Nb₂VRh (P4/mmm, #123) was studied in PBEsol, where its mean density of states in a window of roughly ±0.2 eV centred on EF equals 0.886 states/eV per atom, its average Fermi velocity equals 2.949 10⁵ m/s, its G_VRH equals 50.03 GPa, its E_Hill equals 139.4 GPa, its elastic stiffness coefficient c11 equals 276.8 GPa and its elastic stiffness coefficient c12 equals 203.7 GPa.
Ge₂Sn (P4/nmm, #129) (cell parameters taken from Ni₂Sn) was studied in vdW-DF-cx, where its mean density of states in a window of roughly ±0.2 eV centred on EF equals 0.377 states/eV per atom.
CaRhSi (P4/nmm, #129) was studied in r²SCAN, where its minimum optical phonon frequency ω_min at the Γ point (imaginary modes negative) equals 162.6 cm-1.
AlZn (Cm, #8) (cell parameters taken from AlCu) was studied in HSE06, where its theoretical energy gap equals 0.00 eV.
NaYAs₂O₇ (C2, #5) (+1% [100] uniaxial strain) was studied in PET-OMAD-S (machine-learned potential), where its cell volume per atom equals 14.7 Å³ per atom.
TiCrSe₂ (P3̄1m, #162) was studied in r²SCAN (remark: doubtful: it relaxed to a cell whose proportions differ from the given one's by over 8%), where its cell volume per atom equals 19.2 Å³ per atom.
In the lab, Ti2Sn (P63/mmc) shows a volume of 17.81 Å³/atom (diffraction). Ti₂Sn (I4/mmm, #139) was studied in PET-OMAD-S (machine-learned potential), where its cell volume per atom equals 17.8 Å³ per atom.
Pd₄Mg₃In₅ (P4̄3m, #215) was studied in HISS, where its theoretical energy gap equals 0.00 eV.
LaTiPt₂Zn (I4̄m2, #119) was studied in r²SCAN, where its cell length a equals 4.070 Å, its unit-cell parameter c equals 11.98 Å, its density equals 10.75 g/cm³, its mean NN distance equals 2.718 Å, its shortest La–neighbor distance in the first coordination shell equals 3.190 Å and its d_max from La to its first coordination shell equals 3.190 Å.
LiSr₂CuSb₂ (P6̄m2, #187) was studied in PBEsol, where its K0 equals 45 GPa.
CaLaRh₂ (P4/mmm, #123) was studied in OFR2 (remark: doubtful), where its mean density of states in a window of roughly ±0.2 eV centred on EF equals 0.527 states/eV per atom and its average Fermi velocity equals 4.398 10⁵ m/s.
Within PET-OMat-S (machine-learned potential), Zn6S3TeSe2 (C2) is found to have a G_VRH of 28.75 GPa, an E_Hill of 74.08 GPa, an ω_max(Γ) of the simulation cell of 281.4 cm-1, an enthalpy of mixing ΔH_mix from the P4̄m2 end members Zn₂STe and Zn₂SSe of 4.229 meV atom⁻¹, a polycrystalline Poisson's ratio ν (Hill average) of 0.288 and a polycrystalline longitudinal sound velocity of 4.533 km/s.
Within HSE06, WTaGeSi₃ (Cm, #8) is found to have a theoretical energy gap of 0.00 eV.
CoAuBi₃ (P2₁/m, #11) (+2% biaxial strain parallel to (001), zero out-of-plane strain) was studied in r²SCAN, where its mean density of states in a window of roughly ±0.2 eV centred on EF equals 0.591 states/eV per atom, its total energy per atom referenced to zero strain equals 7.572 meV atom⁻¹ and its half-trace of the in-plane stress tensor (compression negative) equals 2.331 GPa.
Zr₂GaC (R3m, #160) was studied in PBEsol, where its heat of formation equals -0.78 eV atom⁻¹.
NbP2 (C2/m) was studied in MS0, where its theoretical energy gap equals 0.00 eV.